Simulation summary

According to r2SCAN, B2 MgLa (uniaxially strained by -1% along [001]) (remark: without LO-TO splitting) has a highest phonon wavenumber at q = 0 (without LO–TO splitting) of 201 cm^-1. According to PBE, HfTaTi2N4 (No. 119) has a ΔEf of -1.53 eV/atom. According to HSE06@PBE, PbAs2O6 (No. 162) has a calculated Eg (direct) of 3.807 eV. According to PET-OMat-S (machine-learned potential), antiperovskite CdCNi3 (Pm-3m) has a cell volume per atom of 11.5 Å^3/atom. According to r2SCAN, TiNi (No. 63) (constrained to the ZrNi lattice) has an electronic density of states near the Fermi level (within about 0.2 eV) of 0.815 states/eV per atom, a ⟨vF⟩ of 2.409 10⁵ m/s, a ħω_p (directional average) of 3.017 eV and a product of resistivity and electron mean free path, averaged over directions of 15.81 10⁻¹⁶ Ω m². According to LDA+SOC, L12 LaPd3 (Pm-3m) has a cell volume per atom of 17.4 Å^3/atom. In experiments on it, the volume is 18.85 Å³/atom (diffraction). At the GFN1-xTB (tight binding) level, InB3N4 (No. 215) shows an electron effective mass of 0.65 mₑ. At the LDA level, rock salt YS (at 1.5 GPa) shows a bulk modulus K of 118 GPa. Experiment gives YS (Fm-3m) at ambient pressure a bulk modulus of 96.9 GPa (single crystal, sound velocity at 30 MHz). According to PBEsol, Zr4CN3 (No. 221) has an electronic density of states near the Fermi level (within about 0.2 eV) of 0.290 states/eV per atom, a shear modulus (VRH average) of 175.5 GPa, an isotropic Young's modulus in the Voigt–Reuss–Hill (VRH) scheme of 430.3 GPa, a c11 of 574.3 GPa, a c12 of 105.8 GPa and a c44 of 144.4 GPa. At the PET-OMAD-S (machine-learned potential) level, NaCl-type SrSe shows a ν_VRH of 0.229, an aggregate compressional wave velocity VP of 4.046 km s⁻¹, a transverse sound velocity vt of the polycrystalline aggregate of 2.398 km s⁻¹ and an elastic Debye temperature θD of 255.2 K. According to PET-OMAD-S (machine-learned potential), TaW3 (Pm-3m) (on the lattice of TaCo3) (remark: without LO-TO splitting) has a highest phonon wavenumber at q = 0 (without LO–TO splitting) of 369 cm^-1. At the PBEsol on HSE06 bands + spin-orbit coupling level, ordered In0.5Ga0.5N (No. 166) (-3% isotropic strain within the (0001) plane) shows a 300 K electron mobility averaged over x, y and z of 740.2 cm² V⁻¹ s⁻¹, an electron mobility μn (avg. in strained plane, T = 300 K) of 717.2 cm² V⁻¹ s⁻¹, an electron mobility perpendicular to the strained plane at 300 K of 786.1 cm² V⁻¹ s⁻¹, a μh (300 K, directional average) of 81.36 cm² V⁻¹ s⁻¹ and a μh (strain-plane average, 300 K) of 105.4 cm² V⁻¹ s⁻¹. At the PBEsol level, Ti2HfC2N (I4mm) shows a cell volume per atom of 10.6 Å^3/atom. According to rev-vdW-DF2, Ge2STe (R3m) (+1.5% biaxial strain in the (0001) plane, other dimensions held) (remark: doubtful) has a reciprocal of the direction-averaged inverse hole effective mass of 0.270 mₑ. At the PET-OMAD-S (machine-learned potential) level, YCdPb (No. 216) shows a ΔEf of -0.22 eV/atom. At the r2SCAN level, antiperovskite Sc3InN (No. 221) shows an electronic density of states near the Fermi level (within about 0.2 eV) of 0.476 states/eV per atom, a ħω_p (directional average) of 2.967 eV and a product of resistivity and electron mean free path, averaged over directions of 19.89 10⁻¹⁶ Ω m².